DFT results

| formula | space group | case | theory | result | measured |
|---|---|---|---|---|---|
| La2CuSiN4 | P21/m, monoclinic | - | DFT (r2SCAN) | calculated density 5.50 g/cm³; E_compound − E_competing phases 259 meV/atom; cohesion energy 5.44 eV atom⁻¹; density of states at the Fermi level 0.23 per eV per atom | - |
| SrC3 | C2/m, monoclinic | - | r²SCAN+rVV10 | calculated density 3.87 g/cm³; E_compound − E_competing phases 63 meV/atom; cohesion energy 6.34 eV atom⁻¹; density of states at the Fermi level 0.15 per eV per atom | - |
| YS2 | P21/c, monoclinic | - | DFT (r2SCAN) | ΔE_f -2.00 eV atom⁻¹ | - |
| MnNiAl2 | P4/mmm | - | DFT (r2SCAN) | net magnetization 0.71 μB per atom | Ni0.5Mn0.5Al (alloy, Pm-3m): saturation moment per atom 0.385 μB (4 K, vibrating sample magnetometry) |
| Fe2Ti8O19 | C2/m | - | r²SCAN+U | ΔE_f -3.01 eV atom⁻¹ | - |
| HfZrCo4Si2 | P-1, triclinic | - | DFT (r2SCAN) | highest magnetic moment on any atom 1.17 μ_B; net magnetization 0.00 T; abs((N_↑ − N_↓)/(N_↑ + N_↓)) at E_F 4 %; ferromagnetic stabilization energy relative to the lowest competing magnetic order -41 meV per magnetic atom | - |
| YCoAl4 | Pmma, orthorhombic | (012) slab, non-spin-polarized | DFT (r2SCAN) | work function 4.27 eV | - |
| Ba3Zn3Bi4 | Pnna, orthorhombic | - | DFT (r2SCAN) | ΔE_f -0.65 eV atom⁻¹ | - |